DFT results

Experimentally, Si (diamond, Fd-3m) has a refractive index of 3.45 (298 K). With r2SCAN+D4, we obtain for β-tin Si [I41/amd] a reflectance (589 nm) of 64.25 %, an index of refraction n for 589 nm light of 3.612, an index of refraction n for 193 nm light of 0.526 and a k (193 nm) of 2.926. With r2SCAN+D3(BJ), we obtain for ZrTeS₂ [Pm] an average volume per atom of 24.0 Å³ per atom. When TiMnO3 (R-3) at ambient pressure is measured, the volume is 10.89 Å³/atom (diffraction). With PET-OMat-S (machine-learned potential), we obtain for TiMnO3 [R3c] (at 7.5 GPa) an average volume per atom of 10.6 Å³ per atom. With DFT-LDA, we obtain for Ni₃PdPt₂ [P2/m] an electronic DOS in a window of about ±0.2 eV centered on the Fermi energy of 1.677 states/eV per atom, a spin polarization near the Fermi level of -50.11 % and a largest atomic spin magnetic moment of 0.693 Bohr magnetons. Calculations on Ni₃Pt₂Co [Pmmm] (at 4 GPa) with DFT (PBEsol) yield a reflectance (589 nm) of 70.55 %, an index of refraction n for 589 nm light of 2.389, a k (589 nm) of 4.579, an index of refraction n for 193 nm light of 1.384 and a k (193 nm) of 1.666. Calculations on Lu2Pt2O7 [Fd-3m] (-3.6% biaxial strain in the (111) plane) with DFT (PBEsol) yield an average volume per atom of 11.1 Å³ per atom. With DFT (r2SCAN), we obtain for ordered Zr₀.₅Ti₁.₅B [P1̄] (+0.75% biaxial strain in the (100) plane) a lattice parameter along the a axis of 5.521 Å, a b of 5.569 Å, a length of lattice vector c of 6.272 Å, a mass per unit volume of 5.019 g/cm3, a mean nearest-neighbour distance of 2.193 Å and a shortest Zr–neighbor distance in the first coordination shell of 2.484 Å. With DFT (PBEsol), we obtain for InSc₄SeS₂ [P2/m] an electronic DOS in a window of about ±0.2 eV centered on the Fermi energy of 0.498 states/eV per atom, a modulus of rigidity (Hill average) of 42.41 GPa, an isotropic Young's modulus in the Voigt–Reuss–Hill (VRH) scheme of 109.8 GPa, a polycrystalline Poisson's ratio ν (Hill average) of 0.295, a longitudinal sound velocity vl (polycrystalline) of 5.558 km s⁻¹ and a polycrystalline shear wave velocity of 2.999 km s⁻¹. Calculations on Au₂NiPd₃ [P4/mmm] (spins alternating (001) planes) with DFT (PBEsol) yield an average volume per atom of 14.7 Å³ per atom. Calculations on CdTiN2 [Pna21] with PET-OMat-S (machine-learned potential) yield a bulk elastic modulus of 133 GPa. With DFT (r2SCAN), we obtain for MnCoP2 [P4/mmm] (at 6 GPa) an electronic DOS in a window of about ±0.4 eV centered on the Fermi energy of 0.724 states/eV per atom, a modulus of rigidity (Hill average) of 97.90 GPa, an isotropic Young's modulus in the Voigt–Reuss–Hill (VRH) scheme of 259.4 GPa, a polycrystalline Poisson's ratio ν (Hill average) of 0.325, a longitudinal sound velocity vl (polycrystalline) of 7.306 km s⁻¹ and a polycrystalline shear wave velocity of 3.720 km s⁻¹. Calculations on C₁₂H₄I₄Se₂S₄ [P1̄] with r2SCAN+D3(BJ) yield an E_form of 0.21 eV per atom. With RPA@PBEsol, we obtain for Ni₃FeCr₂ [P4/mmm] (remark: doubtful: it includes the strain energy of another functional's geometry) an E_form of 0.03 eV per atom. With HSEsol, we obtain for Ti2Se3Te [P-6m2] (+2.4% uniaxial strain along [0001]) an electronic DOS in a window of about ±0.4 eV centered on the Fermi energy of 0.297 states/eV per atom. Calculations on Lu₂YLa₃O₉ [P3m1] with hybrid DFT (HSE06) yield a calculated band gap of 5.33 eV. With MVS, we obtain for Sn₄CoFe [I422] an electronic DOS in a window of about ±0.2 eV centered on the Fermi energy of 0.598 states/eV per atom, a spin polarization near the Fermi level of -47.03 % and a largest atomic spin magnetic moment of 2.309 Bohr magnetons. Calculations on BiBaSe₂F [P4/nmm] (+0.5% uniaxial strain along [110]) with AM05 (remark: doubtful) yield a hole eff. mass (directional harmonic avg.) of 1.786 m_0. Calculations on PdCoIr₂Si₂ [P3m1] (-2% biaxial strain in the (0001) plane) with HSEsol (remark: doubtful) yield an E(ε) − E(0) of 14.49 meV/atom and a mean in-plane normal stress in the tension-positive convention of -8.643 GPa. With hybrid DFT (HSE06), we obtain for CoCs₂SeSF [Cm] (+2% uniaxial strain along [11-20]) (remark: doubtful) an electron band mass of 0.76 m_0. With PBEsol+DMFT, we obtain for niobium tetratelluride [P4/mcc] (+1.5% biaxial strain in the (100) plane) a largest long-lived d-shell local moment in the paramagnetic state of 0.087 Bohr magnetons, a largest instantaneous d-electron local moment of 1.744 Bohr magnetons and a quasiparticle mass enhancement of 1.067. Calculations on Cd₃BeTe₃S [R3m] with DFT (r2SCAN) yield a hole eff. mass (directional harmonic avg.) of 0.434 m_0. With DFT (PBEsol), we obtain for Cd4S3Te [C2/c] an average distance from the Cd site to its 6 nearest neighbors of 2.791 Å. Calculations on CdAg₄Au₄ [I4/mmm] with hybrid DFT (HSE06) yield an electronic DOS in a window of about ±0.2 eV centered on the Fermi energy of 0.239 states/eV per atom. Calculations on VMnInF₆ [P312] (-1.2% uniaxial strain along [11-20]) with rMS-RPBEl yield a total magnetic moment per atom of 0.78 μB per atom.